Task: estimate the WC result for Ca2MnN3 (P-1).
Answer: largest spin moment on one atom 0.602 μB

Task: estimate the MS1 result for In2NiO6Sn (R3).
Answer: largest spin moment on one atom 1.705 μB

Q: What does LAK give for chromic chloride (Pm-3m) (remark: not the ground state)?
A: The largest spin moment on one atom is 2.844 μB.
Experiment gives CrCl3 (vacancy-ordered CdCl2 type) an ordered moment of 3 μB (for Cr).

Q: What does HSE06 hybrid DFT give for HoTlSe2 (R-3m)?
A: The largest spin moment on one atom is 4.006 μB.

Task: estimate the B3PW91 result for BiFeO3 (P4mm) (+1.2% uniaxial strain along [110]).
Answer: largest spin moment on one atom 4.028 μB
As measured, BiFeO3 (R3c) has an ordered moment of 3.9 μB (for Fe, give or take 0.2, including the spin that spreads onto neighbouring oxygen, at 5 K, by inelastic neutron scattering, on a single crystal).

Task: estimate the LDA+U result for MnO6PbW (P312) (spins up-down-up-down).
Answer: largest spin moment on one atom 2.665 μB and energy relative to the parallel start 0.627 meV per Mn atom

Q: What does M05-2X give for C2NiO6Pb (R-3m)?
A: The largest spin moment on one atom is 1.820 μB.

Task: estimate the DFT-LDA result for HfVSn3S10 (P3m1).
Answer: largest spin moment on one atom 1.174 μB

Task: estimate the HSE06 hybrid DFT result for FeLa2O6Zn (R-3) (remark: doubtful: the run may have ended in a false, metastable or unconverged electronic or spin state).
Answer: largest spin moment on one atom 2.124 μB

Q: What does HSE06 hybrid DFT give for CuLa2N3 (Immm)?
A: The largest spin moment on one atom is 0.118 μB.

Task: estimate the HSE06 hybrid DFT result for nickel(II) metaborate (C2/c) (spins parallel).
Answer: largest spin moment on one atom 1.736 μB

Task: estimate the r2SCAN meta-GGA result for BaCr2O5 (Pmmn) (+4.5% uniaxial strain along [001], other dimensions held) (remark: doubtful: the result may have an error that comes from the set-up or the analysis).
Answer: largest spin moment on one atom 1.607 μB

Task: estimate the PBEsol+U result for Na3Mn2BiO6 (C2/m) (at 10 GPa).
Answer: largest spin moment on one atom 3.632 μB

Q: What does r2SCAN meta-GGA give for copper(II) tantalate (P42/mnm) (-4.5% uniaxial strain along [110], other dimensions held)?
A: The largest spin moment on one atom is 0.731 μB, the energy relative to the unstrained cell is 19.86 meV/atom and the uniaxial stress, positive in tension is -15.19 GPa.

Task: estimate the LDA+U result for MgVSe2 (C2/m) (remark: doubtful: differences from other cells or methods may come from unequal k-meshes, smearings or other settings).
Answer: largest spin moment on one atom 2.555 μB

Q: What does vdW-DF-cx give for Pb2MnMoO6 (I4/m) (remark: doubtful)?
A: The largest spin moment on one atom is 3.417 μB.

Task: estimate the HSE06 hybrid DFT result for copper difluoride (Pa-3).
Answer: largest spin moment on one atom 0.756 μB
Measurements on CuF2 (P21/c) find an ordered moment of 0.75 μB (for Cu, at 1.9 K, by neutron diffraction, on a powder).

Q: What does DFT (PBEsol) give for Co2Se3 (R-3)?
A: The largest spin moment on one atom is 0.688 μB.

Task: estimate the r2SCAN meta-GGA result for Co4VGe (Pmc21) (remark: doubtful: the cells may differ in a second way, such as a distortion that only some of them made, so their differences needn't come from the stated change).
Answer: largest spin moment on one atom 1.181 μB

Q: What does r2SCAN meta-GGA give for Cr3Rh13 (Amm2) (at 8 GPa) (remark: doubtful)?
A: The largest spin moment on one atom is 2.644 μB.

Q: What does OFR2 give for F5NiRb2 (P4/mmm) (spins ferromagnetic)?
A: The largest spin moment on one atom is 0.861 μB.

Q: What does PBEsol+SOC give for Cl6KNiRh (P312)?
A: The largest spin moment on one atom is 1.411 μB and the largest orbital moment on one atom, in size is 0.127 μB.

Q: What does DFT (PBEsol) give for chromium selenide bromide (C2/m) (spins 120° spiral)?
A: The largest spin moment on one atom is 3.114 μB and the energy relative to the parallel start is 101.1 meV per Cr atom.

Task: estimate the SOGGA result for double perovskite Ba2LuO6Ru (started as R-3) (remark: not the ground state).
Answer: largest spin moment on one atom 1.835 μB and energy relative to the Fm-3m structure 0.00 meV/atom
In the lab, it shows an ordered moment of 2.06 μB (for Ru, by neutron diffraction).

Task: estimate the WC result for double perovskite Ba2MnMoO6 (Fm-3m).
Answer: largest spin moment on one atom 3.989 μB
As measured, it has an ordered moment of 3.87 μB (for Mn, 1.5 K, neutron powder diffraction).

Task: estimate the HSE06 hybrid DFT result for B4Co2Mn (Immm) (spins parallel).
Answer: largest spin moment on one atom 2.771 μB

Task: estimate the DFT-LDA result for MgMnSe2 (P-4m2).
Answer: largest spin moment on one atom 4.404 μB

Q: What does HSE06 hybrid DFT give for lithium chromite (C2/m) (+1.5% biaxial strain in the (001) plane)?
A: The largest spin moment on one atom is 2.831 μB.
In experiments on unstrained LiCrO2 (R-3m), the ordered moment is 2.68 μB (for Cr, neutron diffraction).

Task: estimate the DFT-LDA result for CdCsF6NiRb (F-43m) (spins alternating (111) planes).
Answer: largest spin moment on one atom 1.637 μB

Q: What does DFT-LDA give for CrCsTe2 (R3m) (at 2 GPa)?
A: The largest spin moment on one atom is 2.759 μB.

Q: What does DFT (PBEsol) give for CrF5Mg (C2/c) (spins up-down-up-down)?
A: The largest spin moment on one atom is 2.774 μB and the energy relative to the parallel start is 3.344 meV per Cr atom.

Q: What does HSE06 hybrid DFT give for AgF6Ru (R-3) (-1.2% uniaxial strain along [0001])?
A: The largest spin moment on one atom is 2.269 μB and the uniaxial stress, positive in tension is -0.058 GPa.